Calculated properties

r²SCAN gives Rb₄CuAgP₂ (space group Cm) an electron effective mass of 0.44 m_e. GGA-PBEsol predicts that NaBiHf₂O₆ (space group C2/m) (remark: doubtful) has a hole mass (harmonic mean over directions) of 2.255 m_e. LAK predicts that Pt₂NiAl₃ (space group I4̄2d) has a formation energy of -0.69 eV/atom. MACE-MPA-0 (machine-learned potential) predicts that NbWMn₂ (space group Pm3̄m) has a shear modulus (Hill average) of 81.16 GPa, a Young's modulus (Hill average) of 220.2 GPa, a highest zone-centre vibration of the computed cell of 277.9 cm⁻¹, an energy relative to the Fm-3m order of 2.233 meV/atom, a Poisson's ratio (Hill average) of 0.356 and a longitudinal speed of sound in a polycrystal of 5.619 km/s. r²SCAN predicts that BeMnTe₂ (space group I4̄2d) (using the BeZnTe₂ cell parameters) has a calculated band gap of 0.70 eV. r²SCAN gives ordered Nb₃In₀.₅Ga₀.₅ (space group Pm3̄) (ε_[111] = -1.2%, uniaxial) (remark: doubtful: the cells may differ in a second way, such as a distortion that only some of them made, so their differences needn't come from the stated change) a shortest distance from Nb to its first shell of neighbours of 2.547 Å and a longest distance from Nb to its first shell of neighbours of 3.267 Å. Experimentally, CO2 (alpha-CO2 (cubic), Pa-3) has a highest zone-centre phonon of 2344 cm⁻¹ (film, 65 K, infrared transmission spectroscopy). MACE-MPA-0+D3(BJ) (machine-learned potential) predicts that CO₂-III (remark: without LO-TO splitting) has a highest zone-center phonon of 2341 cm-1. GGA-PBEsol gives CoB (space group Pnma) ((100) plane strained biaxially by +1.5%, remaining dimensions unchanged) a density of states within about 0.2 eV of the Fermi level of 0.196 states/eV per atom, an energy relative to the unstrained cell of 7.817 meV/atom and a mean in-plane stress, positive in tension of 10.92 GPa.